DFT results

Calculations on Ti3Rh6MnFe2 [C2/m] with r²SCAN (remark: not the ground state) yield a mean density of states in a window of roughly ±0.4 eV centred on E$_{F}$ of 0.570 states/eV per atom, a spin polarization near the Fermi level of -58.04 % and a highest spin magnetic moment among all atomic sites of 3.988 μ_B.
Calculations on MnPd$_{2}$Al$_{4}$ [R-3m] (alternating spin-up and spin-down (10-11) planes) with r²SCAN yield a mean density of states in a window of roughly ±0.4 eV centred on E$_{F}$ of 0.379 states/eV per atom and a highest spin magnetic moment among all atomic sites of 3.089 μ_B.
Calculations on MgAl$_{2}$Se$_{4}$ [P-42m] (P222 site ordering) with BEEF-vdW yield a calculated bandgap of 2.08 eV.
Calculations on PtZn2Ga [P63/mmc] with PET-OMat-S (machine-learned potential) yield a lowest Γ-point phonon frequency excluding acoustic modes (imaginary reported as negative) of 43.68 cm-1.
With r²SCAN, we obtain for P2S2Te [I4/mmm] an enthalpy of formation of 0.51 eV per atom.
With r2SCAN-L, we obtain for Ta$_{5}$Mn$_{4}$Ni [P4/mmm] (at 4 gigapascals) a mean density of states in a window of roughly ±0.2 eV centred on E$_{F}$ of 0.582 states/eV per atom.
With WC, we obtain for WAl3 [I4/mmm] an enthalpy of formation of -0.10 eV per atom.
With PBEsol+D3(BJ), we obtain for Sr$_{5}$Ba [P4/mmm] a mean density of states in a window of roughly ±0.2 eV centred on E$_{F}$ of 1.102 states/eV per atom.
With GGA-PBEsol, we obtain for La2RhNiB2N2 [P-4m2] a lowest Γ-point phonon frequency excluding acoustic modes (imaginary reported as negative) of 113.5 cm-1.
With HSE06+D3, we obtain for C$_{10}$H$_{4}$N$_{4}$S$_{4}$ [P2$_{1}$/c] (at 6 gigapascals) a lattice parameter a of 5.391 Å, a lattice parameter b of 5.566 Å, a c of 15.68 Å, a crystallographic density D$_{x}$ of 2.219 g/cm³, an average nearest-neighbor distance ⟨d$_{NN}$⟩ of 1.299 Å and a shortest C–neighbor distance in the first coordination shell of 1.075 Å. Experimentally, C10H4N4S4 (P21/c) has a = 5.814, b = 5.81, c = 17.366 Å (single crystal, 291 K, single-crystal X-ray diffraction, on the paper's own axes).
Calculations on ordered Cs$_{0.5}$Na$_{0.5}$O [C2/c] with evGW0@r2SCAN yield a calculated direct gap E$_{g}$,dir of 4.506 eV.
Calculations on Sr$_{2}$PtHg [R3m] with rMS-RPBEl yield a mean density of states in a window of roughly ±0.2 eV centred on E$_{F}$ of 0.582 states/eV per atom.
Calculations on Si [Ia-3] (+3% uniaxial strain parallel to [110]) with r²SCAN yield a crystallographic density D$_{x}$ of 2.492 g/cm³, an average nearest-neighbor distance ⟨d$_{NN}$⟩ of 2.324 Å, a shortest Si–neighbor distance in the first coordination shell of 2.320 Å, a distance from Si to its farthest first-shell neighbor of 2.441 Å and a mean ε$_{trans}$ of -0.531 %. In experiments on Si (Si-III (gamma), cubic, Ia-3), the density is 2.559 g/cm³ (metastable, after pressure release).
With LDA, we obtain for Ba$_{2}$PbTe$_{3}$ [P-3m1] a calculated direct gap E$_{g}$,dir of 1.555 eV.
Calculations on Ta$_{7}$Mo [R-3m] (+1.2% uniaxial strain parallel to [1-100]) with r²SCAN yield a mean ε$_{trans}$ of -0.431 %.
Calculations on MgHg3Se4 [R3m] with PET-OMAD-S (machine-learned potential) (remark: without LO-TO splitting) yield a highest-frequency Γ mode without LO–TO splitting of 277 cm-1.
Calculations on SnP$_{2}$O$_{6}$F$_{2}$ [P-3] with SevenNet-0+D3(BJ) (machine-learned potential) yield a C44 of 11.04 GPa and a VRH Poisson's ratio of 0.152.
Calculations on CsNa2As [R-3m] with HSE yield a CBM effective mass of 0.13 m_e.
Calculations on BaAg$_{2}$SbSi [I4mm] with LDA yield a mean density of states in a window of roughly ±0.2 eV centred on E$_{F}$ of 0.273 states/eV per atom.
With WC, we obtain for Fe$_{2}$NiZnC [P4/mmm] a total magnetic moment per atom of 0.61 μB per atom.
With r²SCAN, we obtain for TiCrPd$_{4}$ [C2/m] (remark: not the ground state) a mean density of states in a window of roughly ±0.2 eV centred on E$_{F}$ of 0.649 states/eV per atom, a spin polarization near the Fermi level of 6.56 % and a highest spin magnetic moment among all atomic sites of 3.398 μ_B.
With r²SCAN, we obtain for RhCoPtAl [Pmmm] (moments aligned in the same direction) (remark: doubtful: it relaxed to a cell whose proportions differ from the given one's by over 8%) a mean density of states in a window of roughly ±0.4 eV centred on E$_{F}$ of 0.630 states/eV per atom, a spin polarization near the Fermi level of -49.98 % and a highest spin magnetic moment among all atomic sites of 2.119 μ_B.
Calculations on HfAuGa [P-62m] with r²SCAN yield a bulk modulus B of 141 GPa.
With LDA, we obtain for ordered Si$_{0.5}$Ge$_{0.25}$Sn$_{0.25}$ [Pmm2] (biaxial ε$_{∥}$ = +3%, (001) plane) an E$_{strain}$ of 15.22 meV atom⁻¹ and a mean in-plane stress σ$_{∥}$ (positive = tensile) of 3.324 GPa.
Calculations on RuRh$_{2}$CoAl$_{4}$ [R-3m] with GAM yield a mean density of states in a window of roughly ±0.2 eV centred on E$_{F}$ of 0.214 states/eV per atom.
With LDA, we obtain for C$_{6}$H$_{4}$F$_{4}$Br$_{2}$P$_{2}$ [P-1] (at 4.5 gigapascals) a mean atomic volume of 11.6 Å3/atom.
Calculations on V2ReS4Se2 [P3m1] with HISS yield a calculated bandgap of 0.00 eV.
With HSE, we obtain for In$_{3}$AlGa$_{2}$P$_{3}$Sb$_{3}$ [P31c] a configurational energy relative to the ordered P31m structure containing 67% unlike pairs of 0.076 meV atom⁻¹.
With r²SCAN, we obtain for CsSrBi [P4/nmm] (at 3 gigapascals) a bulk modulus B of 27 GPa.
With MACE-MPA-0 (machine-learned potential), we obtain for Pb$_{2}$HgTe$_{3}$ [Immm] a lowest Γ-point phonon frequency excluding acoustic modes (imaginary reported as negative) of -30.24 cm-1.
With EAM (force field), we obtain for Co$_{2}$Ni$_{7}$ [P-31m] a C44 of 69.86 GPa, a VRH Poisson's ratio of 0.305, a speed of sound (longitudinal, polycrystalline) of 5.673 km/s, a transverse sound velocity v$_{t}$ of the polycrystalline aggregate of 3.004 km/s and a θ$_{D}$ from elastic constants of 450.1 K.
Calculations on MnAu$_{6}$Zn [C2/m] with MS1 yield a total magnetic moment per atom of 0.54 μB per atom.